Computed values

1. AlAs, (111) biaxial strain, ε = -0.8%: DFT (PBEsol) lattice constant a 5.663 Å, density 3.727 g/cm³, mean distance to the nearest neighbour 2.450 Å, shortest distance from As to its first shell of neighbours 2.450 Å, longest distance from As to its first shell of neighbours 2.460 Å, strain normal to the (111) plane 0.442 % [experiment: unstrained AlAs (F-43m): density = 3.73 g/cm³ (300 K); unstrained AlAs (sphalerite, F-43m): a = 5.662 Å (298 K)]
2. α-Ti, (0001) biaxial strain, ε = -0.8%: DFT (PBEsol) lattice constant a 2.879 Å, lattice constant c 4.619 Å, density 4.794 g/cm³, mean distance to the nearest neighbour 2.846 Å, shortest distance from Ti to its first shell of neighbours 2.846 Å, longest distance from Ti to its first shell of neighbours 2.879 Å [experiment: unstrained Ti (P63/mmc): a = 2.95, c = 4.686 Å (diffraction); unstrained Ti (α, hcp, P63/mmc): density = 4.51 g/cm³ (293 K)]
3. SrZnAsF (P4/nmm): DFT (PBEsol) lattice constant a 4.074 Å, lattice constant c 9.028 Å, density 5.473 g/cm³, mean distance to the nearest neighbour 2.512 Å
4. Cu: DFT (PBEsol) lattice constant a 3.567 Å, density 9.298 g/cm³, mean distance to the nearest neighbour 2.522 Å, mean distance from Cu to its 12 nearest neighbours 2.522 Å [experiment: a = 3.615 Å (face-centered cubic, 300 K), density = 8900 kg/m³, or 8.9 g/cm³ (300 K)]
5. K2PdC2 (P-3m1), +1% uniaxial strain along [0001]: DFT (PBEsol) lattice constant a 5.082 Å, lattice constant c 5.277 Å, density 2.935 g/cm³, mean distance to the nearest neighbour 2.103 Å, shortest distance from Pd to its first shell of neighbours 2.001 Å, longest distance from Pd to its first shell of neighbours 2.001 Å [experiment: unstrained K2PdC2 (P-3m1): a = 5.109 Å (295 K, synchrotron powder diffraction)]
6. Ga3NP2 (I-4m2), -0.75% biaxial strain in the (001) plane: DFT (PBEsol) lattice constant a 3.613 Å, lattice constant c 15.33 Å, density 4.733 g/cm³, mean distance to the nearest neighbour 2.178 Å, shortest distance from N to its first shell of neighbours 2.059 Å, longest distance from N to its first shell of neighbours 2.059 Å
7. marcasite-type RuAs₂, (100) biaxial strain, ε = -0.75%: DFT (PBEsol) lattice constant a 5.460 Å, lattice constant b 6.124 Å, lattice constant c 2.944 Å, density 8.463 g/cm³, mean distance to the nearest neighbour 2.424 Å, shortest distance from Ru to its first shell of neighbours 2.424 Å [experiment: RuAs2 (Pnnm): a = 5.428, b = 6.183, c = 2.969 Å (diffraction, on the paper's own axes); unstrained RuAs2 (loellingite, Pnnm): density = 8.364 g/cm³ (298 K)]
8. Pt (Fm-3m): DFT (PBEsol) lattice constant a 3.917 Å, density 21.57 g/cm³, mean distance to the nearest neighbour 2.769 Å, shortest distance from Pt to its first shell of neighbours 2.769 Å, longest distance from Pt to its first shell of neighbours 2.769 Å [experiment: a = 3.924 Å (cubic), density = 21450 kg/m³ (cubic, 293 K)]
9. InAs, under 1.5 GPa pressure: DFT (PBEsol) lattice constant a 6.037 Å, density 5.727 g/cm³, mean distance to the nearest neighbour 2.614 Å, shortest distance from As to its first shell of neighbours 2.614 Å, longest distance from As to its first shell of neighbours 2.614 Å, change in volume -2.485 % [experiment: InAs (F-43m) at ambient pressure: density = 5.66 g/cm³ (given as specific gravity); InAs (zinc blende, F-43m) at ambient pressure: a = 6.05 Å]
10. tetragonal PbTiO₃ (P4mm), (001) biaxial strain, ε = -1%: DFT (PBEsol) lattice constant a 3.823 Å, density 7.810 g/cm³, mean distance to the nearest neighbour 1.982 Å, shortest distance from O to its first shell of neighbours 1.754 Å, longest distance from O to its first shell of neighbours 1.961 Å, strain normal to the (001) plane 3.504 % [experiment: unstrained PbTiO3 (P4mm): density = 7.9 g/cm³ (single crystal); unstrained PbTiO3 (tetragonal perovskite, P4mm): a = 3.903, c = 4.152 Å]
11. cubic BaF₂: DFT (PBEsol) lattice constant a 6.132 Å, density 5.051 g/cm³, mean distance to the nearest neighbour 2.655 Å, mean distance from Ba to its 8 nearest neighbours 2.655 Å [experiment: a = 6.2 Å (fluorite type), density = 4.88 g/cm³ (fluorite, single crystal, theoretical (X-ray) density)]
12. SnSi₃ (Fmm2), (001) biaxial strain, ε = +0.5%: r2SCAN meta-GGA lattice constant a 4.044 Å, lattice constant b 9.688 Å, lattice constant c 10.14 Å, density 3.393 g/cm³, mean distance to the nearest neighbour 2.422 Å, shortest distance from Si to its first shell of neighbours 2.377 Å
13. CdTe, under 1.5 GPa pressure: r2SCAN meta-GGA lattice constant a 6.484 Å, density 5.848 g/cm³, mean distance to the nearest neighbour 2.808 Å, shortest distance from Te to its first shell of neighbours 2.808 Å, longest distance from Te to its first shell of neighbours 2.808 Å, change in volume -3.352 % [experiment: CdTe (F-43m) at ambient pressure: a = 6.482 Å; CdTe (cubic, F-43m) at ambient pressure: density = 5.86 g/cm³]
14. rock salt CaSe: DFT (PBEsol) lattice constant a 5.867 Å, density 3.915 g/cm³, mean distance to the nearest neighbour 2.934 Å, shortest distance from Ca to its first shell of neighbours 2.934 Å, longest distance from Ca to its first shell of neighbours 2.934 Å [experiment: a = 5.92 Å (cF8), density = 3.82 g/cm³]
15. MgZn₂Se₃ (I4̄m2): DFT (PBEsol) lattice constant a 4.048 Å, lattice constant c 17.29 Å, density 4.595 g/cm³, mean distance to the nearest neighbour 2.469 Å
16. SrAl4 (I4/mmm): DFT (PBEsol) lattice constant a 4.410 Å, lattice constant c 11.19 Å, density 2.984 g/cm³, mean distance to the nearest neighbour 2.779 Å [experiment: a = 4.461, c = 11.209 Å, density = 2.948 g/cm³ (X-ray density)]